| compound | symmetry | system | method | remark | calculated bandgap [eV] | experiment |
|---|---|---|---|---|---|---|
| triclinic Zr3CuAu2Ga3Sn3 | P-1 | -1% equibiaxial strain in (010) | r2SCAN | - | 0.0 | - |
| L12 CrPd3 | - | under uniaxial strain of -1.5% in the [001] direction | r2SCAN+rVV10 | - | 0.0 | - |
| hexagonal CsY2TlSe4 | P-6m2 | under uniaxial strain of -0.5% in the [0001] direction | optB88-vdW | - | 1.6 | - |
| gamma-indium monoselenide | - | sheared by +2.25% between the [1-100] and [11-20] axes | DD-RSH-CAM | - | 1.5 | unstrained InSe (rhombohedral, R3m): band gap 1.32 eV (indirect) |
| tetragonal HfZrTi2N4 | I4/mmm | - | N12 | - | 0.0 | - |
| hexagonal BaAs | P-6m2 | - | HSE06 | - | 0.9 | - |
| rhombohedral gold(I) cyanide | R3m | - | revM06 | - | 6.1 | - |
| rhombohedral boron phosphide | R-3m | - | B1WC | - | 1.6 | BP (F-43m): band gap 2.2 eV (powder, optical spectroscopy) |
| tetragonal RaAuSF | P4/nmm | - | mBJ | - | 1.2 | - |
| triclinic MgBiSbF12 | P1 | -1.5% equibiaxial strain in (001) | r2SCAN+D3(BJ) | - | 3.5 | - |
| Ca4PAsBr2 | P2/m | - | HISS | - | 2.5 | - |
| zinc-blende SiGe | - | +1% equibiaxial strain in (111) | HSEsol | - | 1.0 | Si0.5Ge0.5 (alloy, amorphous): optical gap 1.45 eV (film, hydrogenated a-Si,Ge:H, about 50 at.% Ge, glow discharge, Tauc plot) |
| powellite (calcium molybdate) | - | - | HSE06 | - | 4.9 | band gap 3.87 eV (powder, optical band gap) |
| LiCa4B3N6 | Im-3m | - | r2SCAN | - | 2.7 | - |
| monoclinic Ba2MnH7 | Cm | - | PBEsol+DMFT | - | 0.6 | - |
| Mg2Hg2ZnS5 | R3m | on the lattice of Cd2Hg2ZnS5 | HISS+SOC | - | 1.8 | - |
| trigonal TlGa3Al2As6 | P3m1 | in the unit cell of TlGa3Al2P6 | PBEsol | doubtful: the gap is so narrow that the bands may be crossed or inverted | 0.1 | - |
| delta-AuSn | - | +2.4% equibiaxial strain in (0001), other strain components zero | vdW-DF | - | 0.0 | unstrained AuSn (B8_1, P63/mmc): band gap 0 eV (a metal, no gap) |
| rhombohedral GaAlN2 | R-3m | pressure: 4.5 GPa | TPSSh | - | 3.5 | - |
| orthorhombic LiFeF4 | Cmmm | ε = +1.6% along [100], all other strain components zero | r2SCANh | - | 3.8 | - |
| monoclinic Au2Br3Cl | Pm | pressure: 8 GPa | HSE06+D3(BJ) | doubtful: the run may have ended in a false, metastable or unconverged electronic or spin state | 0.0 | - |
| tetragonal K4IClBr2 | I-4 | +1.5% equibiaxial strain in (001) | evGW0@r2SCAN | - | 7.2 | - |
| hexagonal Sr5Mg | P-62m | - | PBEsol | - | 0.0 | - |
| orthorhombic AlTeS | Cmcm | pressure: 4.5 GPa | HSE06 | - | 0.0 | - |
| LiNbO3-type zinc metagermanate | - | - | HSE06 | - | 3.7 | - |
| ottemannite tin sesquisulfide | - | - | r2SCAN | - | 0.8 | band gap 1.1 eV (single crystal, XPS and inverse photoemission) |
| orthorhombic Ti4N3 | Cmmm | under uniaxial strain of -2.25% in the [010] direction | MS-PBEl | - | 0.0 | - |
| orthorhombic TaPt | Cmcm | -3% equibiaxial strain in (010) | LDA | - | 0.0 | unstrained TaPt (phase not stated): band gap 0 eV (a metal, no gap) |
| orthorhombic SrCaAl4Pt2Pb2 | Amm2 | - | HSE06 | - | 0.0 | - |
| trigonal TiWN | P31m | - | HSEsol | - | 0.0 | - |
| tetragonal Mg2YSi2 | P4/mmm | +1.6% equibiaxial strain in (001), other strain components zero | SCAN | - | 0.0 | - |
| orthorhombic LaAuIn2Si | Imm2 | - | HSE06 | - | 0.0 | - |